Calculated properties

When Pb₄SnS₅ in R3̄m, No. 166 is calculated with r²SCAN+rVV10 (remark: doubtful: it includes the strain energy of another functional's geometry), the formation energy from the elements is -0.69 eV per atom. When Sc₂InS in R3̄m, No. 166 is calculated with PET-MAD-S 1.6 (machine-learned potential), the elastic tensor component C44 is 57.33 GPa, the ν_H is 0.238, the speed of sound (longitudinal, polycrystalline) is 5.362 km s⁻¹, the transverse sound velocity v_t of the polycrystalline aggregate is 3.145 km s⁻¹ and the Debye temperature from elastic constants is 377.0 K. When Co₂Pt₄AuPd in P4mm, No. 99 is calculated with PBEsol, the V/N is 14.2 Å3/atom. We ran PBEsol on YbPt₃B₂ in P6/mmm, No. 191 and found that its K_0 is 220 GPa. We ran r2SCAN on Cs₂PbTe₂ in Ibam, No. 72 and found that its theoretical smallest valence-to-conduction band gap at the same k-point is 1.990 eV. We ran SevenNet-0 (machine-learned potential) on Zn₂Ni₁₂CuAg in Cmmm, No. 65 and found that its V/N is 11.5 Å3/atom. When HfPdNiAl in P3̄m1, No. 164 is calculated with SevenNet-0 (machine-learned potential), the Hill shear modulus is 37.33 GPa, the isotropic Young's modulus in the Voigt–Reuss–Hill (VRH) scheme is 103.8 GPa, the elastic tensor component C11 is 200.2 GPa, the elastic tensor component C12 is 129.0 GPa, the elastic tensor component C13 is 130.4 GPa and the elastic tensor component C33 is 242.7 GPa. We ran r2SCAN on Ti₂InTe₄ in P2/m, No. 10 (in the Zr₂InTe₄ lattice) and found that its K_0 is 18 GPa. We ran MS-PBEl on Sc₃Rh₂Pt in P4/mmm, No. 123 (remark: doubtful) and found that its DOS near E_F (about ±0.2 eV) is 0.420 states/eV per atom. We ran r2SCAN on V₆CrGe in Pm3̄, No. 200 (+1.2% [001] uniaxial strain) and found that its D_calc is 6.812 g/cm^3, its mean nearest-neighbour distance is 2.369 Å, its shortest bond length from V to its first coordination sphere is 2.268 Å, its largest V–ligand distance in the first coordination shell is 2.905 Å and its average Poisson strain is -0.317 %. When In5GaTe8 in I-4 is calculated with WC, the DOS near E_F (about ±0.4 eV) is 0.307 states/eV per atom. When CI₄ (tetraiodomethane) in I4̄2m, No. 121 (+0.8% [110] uniaxial strain) is calculated with PET-MAD-S 1.6+D3(BJ) (machine-learned potential), the V/N is 36.8 Å3/atom. We ran PET-OMAD-S (machine-learned potential) on Pb₃SnS₃Se in R3m, No. 160 and found that its lowest optical-branch frequency at the BZ center (negative for an imaginary mode) is 34.27 cm^-1. When ScAg₃As₂O₈ in C2/m, No. 12 is calculated with HSE06, the formation energy from the elements is -1.43 eV per atom. When CrMn₂Br₆ in C2/m, No. 12 is calculated with HSE06, the theoretical band-gap energy is 2.29 eV. In experiments on C4OS5 (Pc) at ambient pressure, the volume is 18.66 Å³/atom (294 K, diffraction). When C₄OS₅ in Pc, No. 7 (under 2 GPa) is calculated with PET-MAD-S 1.6+D3(BJ) (machine-learned potential), the V/N is 16.1 Å3/atom. When VZnGa in P6₃/mmc, No. 194 (under 3 GPa) is calculated with HSE06, the net magnetic moment μ is 0.75 μ_B/atom. We ran r²SCAN+rVV10 on YCrNi₄ in F4̄3m, No. 216 (remark: doubtful: it includes the strain energy of another functional's geometry) and found that its formation energy from the elements is -0.20 eV per atom. We ran DD-r²SCANH on YGaI₂Cl₂ in P1̄, No. 2 (+2% (001) biaxial strain) and found that its theoretical smallest valence-to-conduction band gap at the same k-point is 3.554 eV. We ran PBEsol on KCa2BiO5 in Immm and found that its formation energy from the elements is -1.98 eV per atom. When SrPdBr6 in R-3m is calculated with r2SCAN, the formation energy from the elements is -1.19 eV per atom. In the lab, U (Cmcm) shows a volume of 20.58 Å³/atom (diffraction). When U (elemental uranium) in Cmcm, No. 63 is calculated with r2SCAN, the V/N is 19.6 Å3/atom. We ran r2SCAN on In₅P₄Sb in I4̄m2, No. 119 (-1.5% [001] uniaxial strain) and found that its V/N is 27.3 Å3/atom. When Ag₂InGaO₄ in P312, No. 149 is calculated with MVS, the effective mass of electrons is 0.34 m_e.